* Ge7C3 (space group Imm2): SevenNet-l3i5 (machine-learned potential) (remark: doubtful: it relaxed to a cell whose proportions differ from the given one's by over 8%; without LO-TO splitting) highest phonon wavenumber at q = 0 (without LO–TO splitting) 570 cm-1
* CaPbF4 (space group R-3m): DFT (PBEsol) (remark: without LO-TO splitting) highest phonon wavenumber at q = 0 (without LO–TO splitting) 320 cm-1
* GaBP2 (space group R3m): PET-MAD-S 1.6 (machine-learned potential) (remark: without LO-TO splitting) highest phonon wavenumber at q = 0 (without LO–TO splitting) 756 cm-1
* SnS2 (space group Fd-3m), +2% [110] uniaxial strain: DFT (r2SCAN) (remark: without LO-TO splitting) highest phonon wavenumber at q = 0 (without LO–TO splitting) 320 cm-1 [experimental value: unstrained SnS2 (P-3m1): highest zone-centre phonon 339 cm⁻¹ (single crystal, room-temperature far-infrared reflectivity)]
* AlInSb2 (space group P3m1): PET-OMat-S (machine-learned potential) (remark: without LO-TO splitting) highest phonon wavenumber at q = 0 (without LO–TO splitting) 289 cm-1
* Al2FeBi3O9 (space group P4/mmm): PET-OMat-S (machine-learned potential) (remark: without LO-TO splitting) highest phonon wavenumber at q = 0 (without LO–TO splitting) 747 cm-1
* MoSSe (space group P-3m1), -1.5% (0001) biaxial strain: MACE-MPA-0+D3(BJ) (machine-learned potential) (remark: without LO-TO splitting) highest phonon wavenumber at q = 0 (without LO–TO splitting) 433 cm-1 [experimental value: MoSSe (Janus 2H-type monolayer, P3m1): highest zone-centre phonon 441 cm⁻¹ (monolayer, 298 K, Raman)]
* Ge7C (space group C2/m): GFN1-xTB (tight binding) (remark: without LO-TO splitting) highest phonon wavenumber at q = 0 (without LO–TO splitting) 391 cm-1
* Si-III, P = 3 GPa: DFT (PBE) (remark: without LO-TO splitting) highest phonon wavenumber at q = 0 (without LO–TO splitting) 468 cm-1 [experimental value: Si (Fd-3m) at ambient pressure: highest zone-centre phonon 520 cm⁻¹ (Raman scattering)]
* AgSb2Au (space group Cmmm): DFT-LDA (remark: without LO-TO splitting) highest phonon wavenumber at q = 0 (without LO–TO splitting) 128 cm-1
* CaC2-type BaC2: DFT (PBEsol) (remark: without LO-TO splitting) highest phonon wavenumber at q = 0 (without LO–TO splitting) 1852 cm-1 [experimental value: highest zone-centre phonon 1832 cm⁻¹ (powder)]
* Cd2STe (space group P3m1): Stillinger-Weber (force field) (remark: without LO-TO splitting) highest phonon wavenumber at q = 0 (without LO–TO splitting) 347 cm-1